Computed values

Within WC, monoclinic SrSbS₂Cl (C2/m) is found to have a calculated VBM–CBM gap of 1.33 eV.

CaNiZnSi2 (I-4m2) was studied in HSE12s, where its lowest Γ-point phonon frequency excluding acoustic modes (imaginary reported as negative) equals 114.7 cm^-1.

monoclinic Cd₈S₆TeSe (Pm) was studied in r2SCAN meta-GGA, where its mean atomic volume equals 26.9 A^3/atom.

trigonal Pb₅SnS₅Te (P3m1) was studied in HSE06 hybrid DFT (remark: without LO-TO splitting), where its maximum zone-center phonon frequency (no LO-TO splitting) equals 246 cm^-1.

Hf2TiSiC4 (P3m1) was studied in DFT (PBEsol) (remark: doubtful), where its ε∞ (isotropic average) equals 14.25 and its direction-averaged n(0) equals 3.775.

wolframite nickel tungstate (+3% biaxial strain in (100), no Poisson relaxation) was studied in vdW-DF2 (remark: not the ground state), where its magnetic moment per atom equals 0.33 μB/atom.

tetragonal Cr₆ZnSi (P4/mmm) was studied in r2SCAN meta-GGA (remark: doubtful), where its crystal density equals 6.431 g/cm³, its nearest-neighbor distance averaged over all atoms equals 2.567 Å, its lattice parameter a equals 4.201 Å, its unit-cell edge length c equals 5.931 Å and its avg. 1NN shell distance (Cr site) equals 2.704 Å.

Within DFT (PBEsol), GeSi6C7 (R3m) is found to have a transverse elastic wave velocity in the polycrystal of 7.020 km s⁻¹ and a θD from the mean sound velocity of 1049 K.

Within HSE06+D3, orthorhombic H₅NI₂ (Imm2) is found to have a calculated VBM–CBM gap of 4.64 eV.

Within HSE06 hybrid DFT, NaCl-type scandium monoselenide (-1% biaxial strain parallel to (001)) is found to have a mean atomic volume of 19.7 A^3/atom. Experiment gives unstrained ScSe (Fm-3m) a volume of 20.09 Å³/atom (diffraction).

SrLu2O4 (Fd-3m) was studied in DFT (PBEsol) (remark: without LO-TO splitting), where its maximum zone-center phonon frequency (no LO-TO splitting) equals 580 cm^-1.

half-Heusler NbIrGe (F-43m) was studied in MACE-MPA-0 (machine-learned potential), where its formation energy from the elements equals -0.49 eV/atom.

Within DFT (PBEsol), monoclinic Sn₃PbO₈ (Pm) is found to have a calculated VBM–CBM gap of 0.48 eV.

tetragonal MgVGe (P4/nmm) (pressurized to 6 GPa) was studied in PET-MAD-S 1.6 (machine-learned potential), where its mean atomic volume equals 15.9 A^3/atom.

Within DFT-LDA, triclinic Pb₂HfZrO₆ (P1) (remark: doubtful: the cells may differ in a second way, such as a distortion that only some of them made, so their differences needn't come from the stated change) is found to have an ε∞ (isotropic average) of 6.022.

monoclinic Ag₂B₂SeTe₃ (C2) (+1.5% biaxial strain parallel to (001)) was studied in DFT-LDA, where its mean atomic volume equals 21.9 A^3/atom.

Within HSE06+D3, rhombohedral HfSeH₂ (R-3m) is found to have a mean atomic volume of 12.6 A^3/atom.

In4NP2As (R3m) was studied in r2SCAN meta-GGA, where its mean atomic volume equals 23.7 A^3/atom.

Within DFT-LDA, chalcopyrite copper aluminum diselenide (+0.75% uniaxial deformation along [110]) is found to have a strain-induced change in total energy of 0.312 meV atom⁻¹ and an axial stress under uniaxial loading (tensile positive) of 0.642 GPa.

Within r2SCAN meta-GGA, hexagonal Ni₃In₂Ge (P6/mmm) (-2.4% biaxial strain parallel to (11-20)) (remark: without LO-TO splitting) is found to have a maximum zone-center phonon frequency (no LO-TO splitting) of 314 cm^-1.

Within r2SCAN meta-GGA, tetragonal LaLu₂In (P4/mmm) (remark: without LO-TO splitting) is found to have a maximum zone-center phonon frequency (no LO-TO splitting) of 124 cm^-1.

tetragonal BaCaBiF (P4/nmm) was studied in DFT-LDA, where its elastic tensor component C33 equals 51.82 GPa, its elastic tensor component C44 equals 22.24 GPa, its Voigt-Reuss-Hill Poisson ratio ν_VRH equals 0.285, its longitudinal wave speed cL in a polycrystal equals 3.329 km s⁻¹, its transverse elastic wave velocity in the polycrystal equals 1.826 km s⁻¹ and its θD from the mean sound velocity equals 199.1 K.

gamma-nickel orthosilicate (+1.6% biaxial strain parallel to (110)) was studied in TASK, where its magnetic moment per atom equals 0.57 μB/atom.

Within CHGNet 0.3.0 (machine-learned potential), hexagonal YPd₂In (P6₃/mmc) (pressurized to 9 GPa) is found to have a lowest Γ-point phonon frequency excluding acoustic modes (imaginary reported as negative) of 41.18 cm^-1.